{"formula": "monoclinic MgZn₃O₄", "sg": "#6", "xc": "LAK", "computed bandgap energy [eV]": 1.9, "experimental value": "Mg0.25Zn0.75O (alloy, wurtzite, P63mc): band gap = 3.8 eV (film, 300 K, optical absorption)"}
{"formula": "orthorhombic KO₃Cl", "sg": "#62", "case": "shear strain of +6.75% between the [001] and [100] directions", "xc": "DFT (LDA)", "computed bandgap energy [eV]": 5.2, "experimental value": "unstrained KO3Cl (P21/m): band gap = 8.0 eV (reflection and photoemission yield spectra)"}
{"formula": "TiZrS4", "sg": "P-3m1", "case": "+2.4% biaxial strain in the (0001) plane, other dimensions held", "xc": "r2SCAN+D3(BJ)", "computed bandgap energy [eV]": 0.5}
{"formula": "hexagonal Ge₃Si", "sg": "#186", "case": "shear strain of +1.5% between the [0001] and [1-100] directions", "xc": "WC", "remark": "doubtful: the gap is so narrow that the bands may be crossed or inverted", "computed bandgap energy [eV]": 0.1}
{"formula": "wurtzite magnesium telluride", "case": "from an initial WZ structure", "xc": "HSE06@PBE", "computed bandgap energy [eV]": 3.3, "experimental value": "band gap = 3.49 eV (β, wurtzite, direct)"}
{"formula": "trigonal GeSi₃", "sg": "#156", "case": "at 2 GPa", "xc": "hybrid DFT (HSE06)", "computed bandgap energy [eV]": 0.9}
{"formula": "cubic Ga₈Sb₇As", "sg": "#216", "xc": "TPSS", "computed bandgap energy [eV]": 0.0}
{"formula": "cubic TaCoW₂", "sg": "#216", "case": "+1% (001) biaxial strain", "xc": "DFT (PBEsol)", "remark": "not the ground state", "computed bandgap energy [eV]": 0.0}
{"formula": "tetragonal LaNi₂Si₂", "sg": "#139", "case": "cell parameters taken from LaNi₂Ge₂", "xc": "DFT (PBE)", "computed bandgap energy [eV]": 0.0}
{"formula": "tetragonal AgLaTa₂O₇", "sg": "#123", "xc": "DFT (PBEsol)", "computed bandgap energy [eV]": 1.7}
{"formula": "AlB2-type LuB2", "sg": "P6/mmm", "xc": "DFT (LDA)", "computed bandgap energy [eV]": 0.0}
{"formula": "rock-salt PbSe", "sg": "Fm-3m", "case": "+2% biaxial strain in the (111) plane", "xc": "DFT (PBE)", "computed bandgap energy [eV]": 0.3, "experimental value": "unstrained PbSe (Fm-3m): band gap = 0.28 eV (direct)"}
{"formula": "PbGeCTe", "case": "sheet", "xc": "DFT (LDA)", "computed bandgap energy [eV]": 0.0}
{"formula": "rhombohedral Ag₂SiTeO₆", "sg": "#146", "xc": "HSE06@PBE", "computed bandgap energy [eV]": 2.2}
{"formula": "cubic indium monophosphide", "sg": "#216", "case": "-2% (001) biaxial strain", "xc": "DFT (PBE)", "computed bandgap energy [eV]": 0.5, "experimental value": "unstrained InP (zincblende, F-43m): band gap = 1.42 eV (direct)"}
{"formula": "scheelite-type calcium molybdenum oxide", "xc": "HSE06@PBE", "computed bandgap energy [eV]": 5.2, "experimental value": "band gap = 3.87 eV (powder, optical band gap)"}
{"formula": "tetragonal BaPdF₄", "sg": "#140", "case": "-2.25% biaxial (110) strain at constant perpendicular cell length", "xc": "RPBE", "computed bandgap energy [eV]": 1.3}
{"formula": "trigonal Sn₃Ge₃Si₂", "sg": "#156", "xc": "hybrid DFT (HSE06)", "remark": "doubtful: the step to a band edge, which was taken from another method's bands, may not hold here", "computed bandgap energy [eV]": 0.3}
{"formula": "rhombohedral GaAlN₂", "sg": "#160", "xc": "DFT (PBEsol)", "computed bandgap energy [eV]": 0.6}
{"formula": "monoclinic Al₃B₅N₈", "sg": "#8", "xc": "PBEsol+D3(BJ)", "computed bandgap energy [eV]": 3.2}
{"formula": "monoclinic SiGe", "sg": "#6", "case": "+2% (001) biaxial strain", "xc": "HSE06@PBE", "computed bandgap energy [eV]": 0.6, "experimental value": "Si0.5Ge0.5 (alloy, amorphous): optical gap = 1.43 eV (film, hydrogenated a-Si,Ge:H, about 50 at.% Ge, magnetron sputtered, Tauc plot)"}
{"formula": "indium trichloride", "case": "nanosheet, cell parameters taken from InBr₃", "xc": "PBE0@PBE", "computed bandgap energy [eV]": 5.7}
{"formula": "hexagonal ScPbPBr₂", "sg": "#187", "xc": "GW (G0W0@PBE)", "computed bandgap energy [eV]": 1.6}
{"formula": "orthorhombic BaPbZr₂O₆", "sg": "#25", "case": "-2% (001) biaxial strain", "xc": "HSE06@PBE", "computed bandgap energy [eV]": 5.0}